Computed values

Rb2K5Br7 (rubidium potassium bromide) (Immm) by r²SCAN+rVV10 → volume 39.0 Å³ per atom
La3Pt4 intermetallic (I-43d) by GGA-PBE → volume 24.6 Å³ per atom
TmTa3O6 (thulium tantalum oxide) (R32) by r²SCAN → volume 12.5 Å³ per atom
NiB2O4 (C2/c) by r²SCAN+U → volume 7.7 Å³ per atom
Ni2Co2O5 (Cm) by r²SCAN+U → volume 10.0 Å³ per atom
AgLaPdO4 (C2/c) by GGA-PBE → volume 13.7 Å³ per atom
CsCuO (cesium copper oxide) (Cmcm) by r²SCAN → volume 26.1 Å³ per atom; vs experiment: volume = 25.60 Å³/atom (diffraction)
SmCo2Ge2 (I4/mmm) by GGA-PBE → volume 16.3 Å³ per atom
Ta4NbSi2B (Ima2) by GGA-PBE → volume 15.1 Å³ per atom
Cs2ThI3Cl3 (P31m) by r²SCAN → volume 44.6 Å³ per atom
Ba2Ni2O5 (barium nickel oxide) (I4_1/amd) by GGA-PBEsol → volume 14.9 Å³ per atom
RhGe2Se6 (P-31m) by r²SCAN → volume 22.0 Å³ per atom
LiSc2Si2 (lithium scandium silicide) (P4/mbm) by r²SCAN → volume 18.1 Å³ per atom
Cs2BaVI6 (cesium barium vanadium iodide) (P2_1/c) by GGA-PBE → volume 47.2 Å³ per atom
Ba2Hf3O8 (barium hafnium oxide) (I-4m2) by r²SCANh → volume 14.3 Å³ per atom
BaCaSn (P4/nmm) by r²SCAN → volume 39.0 Å³ per atom
ZrAuAl (P63/mmc) by r²SCAN → volume 18.5 Å³ per atom
FeBr3 (iron bromide) (R-3) by r²SCAN+U+rVV10 → volume 27.5 Å³ per atom
Na3MoCl6 (sodium molybdenum chloride) (P-31c) by GGA-PBE → volume 26.1 Å³ per atom; vs experiment: volume = 25.05 Å³/atom (293 K, diffraction)
LaPtAs (lanthanum platinum arsenide) (P6_3/mmc) by r²SCAN → volume 22.5 Å³ per atom
MgNiMn2F8 (magnesium nickel manganese fluoride) (P2) by GGA-PBE → volume 12.3 Å³ per atom
LaTe2 (lanthanum telluride) (P-62m) by GGA-PBE → volume 32.5 Å³ per atom; vs experiment: LaTe2 (P4/nmm): volume = 31.74 Å³/atom (diffraction)
CoVO4 (cobalt vanadium oxide) (Fmm2) by r²SCAN → volume 10.8 Å³ per atom
Li5Zn6Sc3S13 (P3m1) by r²SCAN → volume 18.3 Å³ per atom
SrAlSiH (P3m1) by HSE → volume 19.0 Å³ per atom
CsMgAsO4 (P2_1/c) by r²SCAN → volume 18.5 Å³ per atom
Ba2AgFeO4 (barium silver iron oxide) (P4/mmm) by r²SCAN → volume 16.7 Å³ per atom
AcOsO4 (actinium osmium oxide) (Cmc2_1) by r²SCAN → volume 13.7 Å³ per atom
NaBeAlP2 (sodium beryllium aluminum phosphide) (P2_1/m) by HSE → volume 17.8 Å³ per atom
RbNi2P2 (C2/m) by r²SCAN+rVV10 → volume 19.6 Å³ per atom
CsBiF4 (cesium bismuth fluoride) (R-3m) by r²SCAN → volume 19.8 Å³ per atom
LaIr2Ga3 intermetallic (P6/mmm) by r²SCAN → volume 18.1 Å³ per atom